Computed values

Compound & Symmetry & System & Method & Result & experimental value \\
\hline
potassium gallium oxide K₂Ga₄O₇ & P3̄1m & (101̄0) facet & r2SCAN+rVV10 & semilocal electron affinity 1.60 eV; semilocal ionisation energy 5.42 eV & - \\
Ho2Ti2O7 & Fd-3m & - & r²SCAN & bulk modulus 210 GPa & bulk modulus = 193.5 GPa (single crystal, resonant ultrasound spectroscopy) \\
Ba-Rh-In compound BaRhIn₂ & Cmcm & - & r²SCAN & shear modulus 25 GPa; Young's modulus 64 GPa & - \\
calcium cadmium selenide Ca₂CdSe₃ & C2/c & - & r²SCAN & electronic permittivity by r2SCAN 6.28 & - \\
LaYS3 & P21/m & (001) surface & r²SCAN & surface energy 0.68 J/m² & - \\
Ag₂HgGeSeS₃ & Cm & palladium replacing silver (PdAg) & the study of a defect (r2SCAN, against HSE06's band edges) & defect's formation energy in mid-gap, under the growth that favours it 1.06 eV & - \\
arsenolite (As₄O₆) & - & - & HSE & computed least direct gap 5.47 eV & band gap = 4.0 eV (senarmontite type) \\
Ni-Ga-Al compound Ni₃Ga₄Al₃ & Im3̄m & (111) facet & BEEF-vdW, on RPBE's structures & adsorption energy of H by BEEF-vdW -0.09 eV; adsorption energy of CO by BEEF-vdW -1.36 eV; adsorption energy of H less that of CO by BEEF-vdW 1.27 eV & - \\
Na₂BaSi₂O₆ & P2₁ & - & r²SCAN & density 3.60 g/cm³; energy above competing phases 8 meV/atom; cohesive energy 5.64 eV/atom & - \\
barium tin sulfide BaSn₃S₄ & Pm & neutral sulfur-site vacancy (VS) & HSE06+D3 & change of the net moment by a vacancy 0.00 μB & - \\
Ti-Al-Sn compound Ti₆AlSn & P6̄m2 & - & r²SCAN & net magnetic moment 0.00 μB per atom & - \\
sodium iridium germanide NaIrGe & Pnma & - & r²SCAN & volume 17.4 Å³ per atom & - \\